Simulation summary

We ran HSE06@PBE on Ba2HfO4 (space group I4/mmm) and found that its calculated bandgap energy is 5.0 eV. We ran MACE-MPA-0 (machine-learned potential) on In5AlP4As2 (space group #8) (remark: without LO-TO splitting) and found that its top zone-centre optical mode is 388 cm⁻¹. When Co3PtSiGe (space group #6) is calculated with DFT (r2SCAN), the density of electronic states g(E) within roughly 0.4 eV on either side of the Fermi level is 0.537 states/eV per atom, the degree of spin polarisation around E_F is -35.48 % and the maximum spin magnetic moment on a single atom is 1.407 μB. We ran DFT (PBEsol) on a two-dimensional crystal of HfTaSe2Te2 and found that its ΔE_f is -0.8 eV per atom. Measurements on LuH2 (Fm-3m) find a volume of 10.62 Å³/atom (diffraction). We ran DFT (LDA) on cubic lutetium dihydride and found that its volume per atom is 10 Å3/atom. We ran PET-OMat-S+D3(BJ) (machine-learned potential) on AlGa2N3 (space group #36) (+1.2% uniaxial strain along [010]) and found that its E(ε) − E(0) is 1.510 meV per atom and its uniaxial normal stress (compression negative) is 3.611 GPa. We ran DFT (PBE) on CuAu-ordered In0.5Ga0.5P and found that its compression modulus is 66 GPa. We ran PET-MAD-S 1.6 (machine-learned potential) on Ta2I (space group #12) (remark: without LO-TO splitting) and found that its top zone-centre optical mode is 212 cm⁻¹. We ran PET-OMAD-S+D3(BJ) (machine-learned potential) on ordered In0.75Ga0.25Se (space group #156) and found that its compression modulus is 36 GPa. When Hf3NbFe8 (space group P3m1) is calculated with SCAN, the total magnetic moment per atom is 1.2 μB/atom. We ran DFT (PBEsol) on CsKMgSe2 (space group P-4m2) (on the lattice of CsKMgTe2) (remark: doubtful) and found that its reciprocal of the direction-averaged inverse hole effective mass is 1.870 m_e. When Si2GeN4 (space group P21/m) (+2% uniaxial strain along [100]) is calculated with DFT (LDA), the volume per atom is 11 Å3/atom.